When monoclinic Pb$_{7}$PtI$_{16}$ in C2/m (no spin) is calculated with rev-vdW-DF2, the crystal density is 6.13 g/cc.
When YAgTe2 in P-421m is calculated with HSE06, the calculated bandgap energy is 1.44 eV.
We ran r2SCAN on CaCN2 in Pnma and found that its formation enthalpy is -1.02 eV atom⁻¹. Experimentally, CaCN2 (F5_1, R-3m) has a formation enthalpy of -350.6 kJ/mol (298 K).
We ran PBEsol on GaN: GaN with 1 O added, and 1 Ga and 1 N removed, in charge state −1, structure 6738b8 and found that its energy difference ΔE with respect to the starting configuration is -1.10 eV.
We ran PBE on Ti on 2-plane BeTe on Si(110) and found that its electron injection barrier is 0.992 eV, its ideal work of adhesion is 0.590 J/m² and its Fermi-level pinning slope S is 0.17.
When cubic Ba$_{2}$PbHfO$_{6}$ in Fm$\bar{3}$m is calculated with HSE06, the calculated minimum direct band gap is 3.88 eV.
When Sn in Al40Ga6In2N48 is calculated with HSE (32% exact exchange), the ΔE vs. unstrained binaries is 30 meV per cation.
We ran G₀W₀@r²SCAN on SrHfO3 in Pnma and found that its min. E$_{g}$^dir (G0W0, r2SCAN start) is 6.56 eV and its energy of the minimum direct gap above E$_{g}$ in r²SCAN-based G₀W₀ is 0.04 eV. In the lab, SrHfO3 (Pnma) shows a band gap of 6.1 eV (film, spectroscopic ellipsometry).